{"compound": "low quartz (SiO2)", "system": "(0001) surface plane, film thickness 5.5 Å", "method": "DFT-HSE06", "calculated Eg^dir [eV]": 5.356, "expt.": "bulk SiO2 (P42/mnm): optical gap 8.75 eV (single crystal, 290 K, optical absorption threshold)"}